DFT results

Formula & Space group & System & Theory & Remark & Result & lab value \\
\hline
AlNiRuTi (110) & #99 & 6.4 Å film & r2SCAN & doubtful: it includes the strain energy of another functional's geometry & surface energy 2.08 J/m2 & - \\
vacancy-ordered double perovskite cesium tin(IV) chloride (111) & - & 6.2 Å film & HSE06@PBE & - & calculated band gap 4.37 eV & bulk Cs2SnCl6 (cubic vacancy-ordered perovskite, Fm-3m): optical gap = 4.4 eV (powder, optical absorption) \\
GaO₃Sc & #155 & - & SevenNet-l3i5 (machine-learned potential) & - & volume 11.0 Å³/atom & - \\
BInP₂ & #160 & S_P defect (4-fold site), 1 in 14 & PBEsol & - & substitution energy -0.52 eV & - \\
zinc-blende GaAs & F-43m & - & GFN1-xTB (tight binding) & - & longitudinal speed of sound in a polycrystal 4.279 km/s; transverse speed of sound in a polycrystal 2.292 km/s; elastic Debye temperature 263.8 K & longitudinal speed of sound = 5150 m/s, or 5.15 km/s, transverse speed of sound = 3.35 km/s (single crystal, 300 K, piezoelectrically active shear mode), Debye temperature = 344 K (cubic) \\
iron (Fe) & - & (110)-oriented film, about 14 Å thick & PBEsol & - & density of states within about 0.2 eV of the Fermi level 1.047 states/eV per atom; spin polarisation near the Fermi level 25.51 %; largest spin moment on one atom 2.438 μB & - \\
GeO₈SiZr₂ & #82 & - & PBE & - & shear modulus (Hill average) 87.02 GPa; Young's modulus (Hill average) 229.5 GPa; elastic constant C11 386.7 GPa; elastic constant C12 178.2 GPa; elastic constant C13 131.3 GPa; elastic constant C33 282.7 GPa & - \\
bismuth oxyselenide (Bi₂O₂Se) & #139 & (101) surface, 11.1 Å film & GLLB-SC & - & calculated smallest direct gap 2.928 eV & - \\